Benchmark for FeC3O3Se (P-1)

Volume: measured: 17.62 Å³/atom (diffraction) | calculated: r2SCAN+rVV10 16.41 Å³/atom